DFT results

HSE06, on the structure from HSEsol, of the electrons alone, at long wavelengths gives ordered Cd0.25Zn0.75Se in P-43m a n (HSE06) of 2.463 and a Δn (HSE06) of 0.000.
r2SCAN+rVV10 gives B1 ScN a bulk modulus of 217 GPa. As measured, it has a bulk modulus of 221 GPa (powder, synchrotron XRD in a diamond anvil cell to 53.9 GPa).
Boltzmann equation in r2SCAN predicts that Zn3MoN4 in Pmn21 has a relative coherence contribution to the lattice thermal conductivity at 300 K (BTE, r2SCAN) of 1.00 %, a r2SCAN Boltzmann-transport lattice thermal conductivity anisotropy (highest/lowest direction) at 300 K of 1.22, a lowest directional κL at 300 K (r2SCAN, phonon BTE) of 28.82 W m⁻¹ K⁻¹, a mean relative spectral width of the phonon modes at 300 K from Boltzmann transport theory at the r²SCAN level of 1.10 %, a directionally averaged lattice thermal conductivity κL at 300 K from the r2SCAN phonon BTE of 31.43 W m⁻¹ K⁻¹ and a r2SCAN orientationally averaged lattice thermal conductivity κ_lat for 20 nm grains at 300 K of 5.5 W m⁻¹ K⁻¹.
DFT (r2SCAN) predicts that TaGa in P4/mmm has an rms electron velocity at the Fermi level of 8.07 10⁵ m/s, a Drude plasma frequency for E ∥ a of 6.23 eV, a plasma frequency ωp along b of 6.23 eV and a Drude plasma frequency for E ∥ c of 6.75 eV.
PBE0 predicts that HfSnO4 in P2/c has a net spin moment of 0.00 μB/atom.
Boltzmann equation in the hybrid HSE06 predicts that ilmenite-type ZnMnO3 has a HSE06 BTE fraction of phonon thermal conductivity arising from intermode tunneling at 300 K of 3.27 % and a HSE06 average phonon linewidth-to-frequency ratio at 300 K of 1.5 %.
hybrid DFT (HSE06) gives ordered BeSe0.5S0.5 in P-4m2 an a-axis lattice thermal conductivity at 300 K (BTE, HSE06) of 92.94 W m⁻¹ K⁻¹, a lattice thermal conductivity κb at 300 K from HSE06 BTE calculations of 92.94 W m⁻¹ K⁻¹, a HSE06 κph(300 K) along the crystallographic c axis from the Peierls–Boltzmann equation of 66.74 W m⁻¹ K⁻¹, a κ-weighted median phonon MFP (HSE06, BTE, 300 K) of 223.3 nm, a Tr(κL)/3 of the isotope-pure crystal at 300 K from the phonon Boltzmann equation with HSE06 of 112.93 W m⁻¹ K⁻¹ and a Γ_4ph/Γ_total of heat-carrying modes (300 K, BTE, HSE06) of 4.5 %.
DFT (r2SCAN) gives CaLaMgTaO6 in P21 (temperature: 300) a c-axis lattice thermal conductivity at 300 K from the Boltzmann transport equation with r2SCAN of 3.46 W m⁻¹ K⁻¹.
r2SCANh gives Be2SnGeSb4 in I-4 a formation energy per atom of -0.03 eV per atom.
DFT (r2SCAN) predicts that CuBe2GaSe4 in I-4 has a net spin moment of 0.00 μB/atom.
r2SCAN+rVV10 predicts that InBi in Fm-3m has an average volume per atom of 30.1 Å³/atom. When InBi (P4/nmm) is measured, the volume is 29.88 Å³/atom (diffraction).
DFT (r2SCAN) predicts that Bi5Ru2O12 in C2/m has a maximum atomic magnetic moment μ_max of 1.25 Bohr magnetons, a saturation magnetic polarisation Js of 0.00 T and an energy by which FM order is favored over the best competing order of -75 meV per magnetic atom.
r2SCAN's bands fitted to HSE06's (with spin-orbit coupling) gives TlLaF4 in P4/mmm a HSE06+SOC band gap of the bands used of 4.94 eV.
r2SCAN+rVV10, from the Fermi surface gives Zr4AsTe5 in C2/m a mean free-carrier plasma frequency ωpl of 2.33 eV.
DFT (r2SCAN) predicts that Rb5O2F in Cmcm has a mass density of 3.11 g/cm³, an energy relative to competing phases of 56 meV/atom and an atomization energy per atom of 2.74 eV per atom.
r2SCAN+rVV10 predicts that the KZn4P3(10-14) surface in R-3m has an ionization potential (IP) of 3.70 eV.
r2SCAN+rVV10 predicts that AsPO5 in P212121 has a mass density of 3.96 g/cm³, an energy relative to competing phases of -85 meV/atom and an atomization energy per atom of 4.78 eV per atom.
phonons alone in r2SCAN, at 300 K predicts that Y2GaGe2 in Immm has a conduction-electron mean free path at 300 K calculated with r2SCAN plus any correction for spin-orbit interaction of 5.4 nm and a r2SCAN electron-phonon resistivity at 300 K, SOC-corrected where applicable of 33.52 μΩ cm.
DFT (r2SCAN) predicts that LiNb3O8 in P21/c has a mass density of 4.99 g/cm³, an energy relative to competing phases of -14 meV/atom and an atomization energy per atom of 6.50 eV per atom.
DFT (r2SCAN) predicts that Zr2Zn3Al in Pmm2 has a mass density of 6.52 g/cm³, an energy relative to competing phases of 12 meV/atom, an atomization energy per atom of 3.67 eV per atom and a DOS at the Fermi level of 0.46 per eV per atom.
r2SCAN+U predicts that Ni34Zr3O40 in I4/mmm has a maximum atomic magnetic moment μ_max of 1.67 Bohr magnetons, a saturation magnetic polarisation Js of 0.00 T and an energy by which FM order is favored over the best competing order of -102 meV per magnetic atom.
Boltzmann equation in r2SCAN gives GdAgTe2 in P-421m (remark: without scattering by spins) a r2SCAN Boltzmann-transport lattice thermal conductivity anisotropy (highest/lowest direction) at 300 K of 1.03, a lowest directional κL at 300 K (r2SCAN, phonon BTE) of 0.97 W m⁻¹ K⁻¹ and an isotropic average of the lattice thermal conductivity at 300 K at the r2SCAN level of 0.979 W m⁻¹ K⁻¹.
optB86b-vdW gives Y2InSn3 in Amm2 an average volume per atom of 25.7 Å³/atom.
r2SCAN+U predicts that Ba2MnTiO5 in Ima2 has a maximum atomic magnetic moment μ_max of 3.68 Bohr magnetons, a saturation magnetic polarisation Js of 0.00 T and an energy by which FM order is favored over the best competing order of -121 meV per magnetic atom.
DFT (r2SCAN) predicts that the YZnSn(10-14) surface in P63/mmc has a workfunction of 4.16 eV.
AMSET without the carriers' screening of phonons (r2SCAN's bands fitted to HSE06's, with spin-orbit coupling) predicts that CaIn2P2 in P63/mmc has a polar optical phonon (POP) fraction of intrinsic electron scattering at 600 K of 95 %, an n-type power factor anisotropy at 600 K (AMSET, best-axis peak over worst-axis value at the same doping) of 3.2, a (S²σ)_max along the best-performing axis (n-type, T = 600 K, AMSET) of 56.5 μW/(cm K²), a σ (AMSET, ne = 10¹⁹ cm⁻³, T = 600 K) of 90 S/cm and a μe (n = 10¹⁹ cm⁻³, 600 K, AMSET) of 56 cm² V⁻¹ s⁻¹.
derived from Eliashberg theory (on r2SCAN's linear response, with PBEsol's spin-orbit correction) gives Hf3Sn in P63/mmc (spin-orbit: if heavy) a clean-limit depairing current density of 13.11 MA/cm².
hybrid DFT (HSE06) gives Al5P3Se3 in Pmm2 an average volume per atom of 22.5 Å³/atom.
MPB, on r2SCAN with the gap of G₀W₀@r2SCAN gives SrMg2As2 in P-3m1 (gap: G0W0, wavelength: 532, height: 106) a smallest distance between the centers of two waveguides for 532 nm light of 463 nm.
DFT (r2SCAN) gives Sc4S3 in Cmmm a mass density of 3.42 g/cm³, an energy relative to competing phases of 10 meV/atom, an atomization energy per atom of 5.36 eV per atom and a DOS at the Fermi level of 0.47 per eV per atom.
Meep, on r2SCAN predicts that Nb4CN3 in R-3m (gap: HSE06, wavelength: 248, period: 100, width: 30, height: 100) has a WGP ER (λ = 248 nm) of 27.9 dB and a WGP transmittance at 248 nm of 54 %.
DFT (r2SCAN) predicts that Ca4GaSn3 in Pmm2 has a bulk modulus of 42 GPa.